TiV$_2$Si$_2$ in P4/mbm | PET-MAD-S 1.6 (machine-learned potential) | volume 13.7 Å³/atom
Si$_2$Se in Cmcm, P = 2 GPa | rVV10 | volume 22.3 Å³/atom
Li2TlBiI4Br2 in P1 | MACE-MPA-0+D3(BJ) (machine-learned potential) | volume 36.4 Å³/atom
ilmenite-type MgGeO$_3$ in R$\bar{3}$ | CHGNet 0.3.0+D3(BJ) (machine-learned potential) | volume 9.9 Å³/atom [observed: volume 9.67 Å³/atom (diffraction)]
Mo$_3$WS$_{12}$ in P4 | r²SCAN+D3(BJ) | volume 23.7 Å³/atom
ScPt2In in Fm-3m | PBEsol | volume 17.2 Å³/atom
Al$_2$O$_3$ in Cmc2$_1$, (001)-plane biaxial strain: +3% | r²SCAN | volume 13.7 Å³/atom [observed: unstrained Al2O3 (R-3c): volume 8.47 Å³/atom (diffraction)]
CsNaHgO$_2$ in I4mm | r²SCAN | volume 24.4 Å³/atom
Ni$_2$In in Fd$\bar{3}$m | PBEsol | volume 13.4 Å³/atom [observed: Ni2In (P63/mmc): volume 12.97 Å³/atom (diffraction)]
SnPbCl$_4$ in P$\bar{1}$ | PBEsol | volume 28.4 Å³/atom
KAlSe$_2$ in I$\bar{4}$2d | PBEsol | volume 28.1 Å³/atom
Nb$_2$WTaC$_4$ in Cm | HSE06 | volume 11.1 Å³/atom
Ni$_2$Si$_3$ in P6$_3$/mmc | rMS-RPBEl | volume 12.9 Å³/atom
TaMnIrNi in Pmmm | r²SCAN | volume 13.7 Å³/atom
NbTiSi in I4/mmm | PBEsol | volume 15.4 Å³/atom
Mg$_2$ZnCd$_2$O$_5$ in Imm2 | PBEsol+U | volume 13.4 Å³/atom